First-principles data

| Compound | Space group | Case | Functional | Remark | top zone-centre optical mode [cm^-1] | observed |
|---|---|---|---|---|---|---|
| RbZnAlBr6 | P312 | - | PET-OMAD-S (machine-learned potential) | without LO-TO splitting | 311 | - |
| HfS2 | R-3m | - | vdW-DF2 | without LO-TO splitting | 312 | HfS2 (P-3m1): highest zone-centre phonon 338 cm⁻¹ (Raman at room temperature) |
| CuSnBi | F-43m | - | r²SCAN | without LO-TO splitting | 105 | - |
| Zn2Ga2O5 | R3m | biaxial ε_∥ = -3%, (10-10) plane | r²SCAN | without LO-TO splitting | 694 | - |
| magnesium indium oxide | R3m | - | PBEsol | without LO-TO splitting | 630 | - |
| LiNi2P2 | I4/mmm | biaxial ε_∥ = +3%, (001) plane | PBEsol | without LO-TO splitting | 472 | - |
| Nb5Hf | C2/m | -1.5% uniaxial strain along [100] | PET-OMat-S (machine-learned potential) | without LO-TO splitting | 189 | - |
| Mg4Pd2SnGe | P-6m2 | - | PET-MAD-S 1.6 (machine-learned potential) | without LO-TO splitting | 306 | - |
| NbPt2 | I4/mmm | - | BLYP | without LO-TO splitting | 155 | - |
| MgYScIn | F-43m | - | PBEsol | without LO-TO splitting | 237 | - |
| ferroelectric orthorhombic hafnium oxide | - | biaxial ε_∥ = -3%, (001) plane | r²SCAN | without LO-TO splitting | 787 | unstrained HfO2 (P21/c): highest zone-centre phonon 773 cm⁻¹ (Raman scattering) |
| indium monosulfide | R-3m | - | r²SCAN+rVV10 | without LO-TO splitting | 297 | InS (Pnnm): highest zone-centre phonon 317.6 cm⁻¹ (single crystal, 300 K, Raman scattering) |